{"compound": "ordered Sn1.5Si0.5SF3", "space_group": "P31m, no. 157", "method": "HSE06", "calculated band gap [eV]": 1.9}
{"compound": "Na2Pb2Te3", "space_group": "R-3m, no. 166", "method": "HSE06", "calculated band gap [eV]": 1.7}
{"compound": "ordered TiNI0.5Br0.5", "space_group": "Pmm2, no. 25", "method": "HSE06", "calculated band gap [eV]": 0.6}
{"compound": "Ba7Sr", "space_group": "P4/mmm", "method": "r2SCAN", "calculated band gap [eV]": 0.0}
{"compound": "BSCl", "space_group": "P21/c, no. 14", "method": "HSE06", "calculated band gap [eV]": 4.8}
{"compound": "Cs4K2(O2)3", "space_group": "Amm2", "method": "HSE06", "calculated band gap [eV]": 3.7}
{"compound": "K2NaGaH6", "space_group": "Fm-3m", "method": "HSE06", "calculated band gap [eV]": 2.0}
{"compound": "Pb2PaO4Cl", "space_group": "P4/mmm, no. 123", "method": "HSE06", "calculated band gap [eV]": 3.4}
{"compound": "LiSr2MgRh", "space_group": "P21/m, no. 11", "method": "r2SCAN", "calculated band gap [eV]": 0.0}
{"compound": "double perovskite Ba2MgTeO6", "method": "DD-r²SCANH with spin-orbit coupling", "calculated band gap [eV]": 5.3}
{"compound": "cadmium thiogallate (CdGa2S4)", "space_group": "P-3m1, no. 164", "method": "r²SCAN+rVV10", "calculated band gap [eV]": 1.0, "lab value": "CdGa2S4 (I-4): band gap 3.44 eV"}
{"compound": "potassium tetrabromoindate (KInBr4)", "space_group": "Pnna, no. 52", "method": "HSE06", "calculated band gap [eV]": 4.1}
{"compound": "MgZnGeTe3", "space_group": "R3m, no. 160", "method": "HSE06", "calculated band gap [eV]": 1.9}
{"compound": "Cs2OsO2F4", "space_group": "I4/mmm, no. 139", "method": "G0W0 with spin-orbit coupling", "calculated band gap [eV]": 5.1}
{"compound": "lithium magnesium nitride (LiMgN)", "space_group": "Pnma, no. 62", "method": "DD-r²SCANH", "calculated band gap [eV]": 4.4, "lab value": "LiMgN (alloy, Fm-3m): band gap 3.2 eV (photoacoustic spectroscopy)"}
{"compound": "Ba2GaSbO6", "space_group": "Fm-3m, no. 225", "method": "DD-r²SCANH with spin-orbit coupling", "calculated band gap [eV]": 3.1}
{"compound": "SnBrF", "space_group": "Aem2, no. 39", "method": "HSE06", "calculated band gap [eV]": 3.2}
{"compound": "Ru2BeO", "space_group": "P3m1, no. 156", "system": "NM calculation", "method": "r2SCAN", "calculated band gap [eV]": 0.0}
{"compound": "RbAgCd3Te4", "space_group": "Cm, no. 8", "method": "HSE06", "calculated band gap [eV]": 1.4}
{"compound": "Mg6NiSi2", "space_group": "P-62m", "method": "PBE", "calculated band gap [eV]": 0.0}
{"compound": "InSnO3F", "space_group": "Amm2", "method": "HSE06", "calculated band gap [eV]": 2.8}
{"compound": "CuSiPS", "space_group": "R3m, no. 160", "method": "HSE06", "calculated band gap [eV]": 0.9}
{"compound": "barium monoferrite (BaFe2S4)", "space_group": "I4/m, no. 87", "method": "HSE06", "calculated band gap [eV]": 2.3}
{"compound": "Nb2Te4O13", "space_group": "P21/c, no. 14", "method": "r²SCAN+D4", "calculated band gap [eV]": 3.1}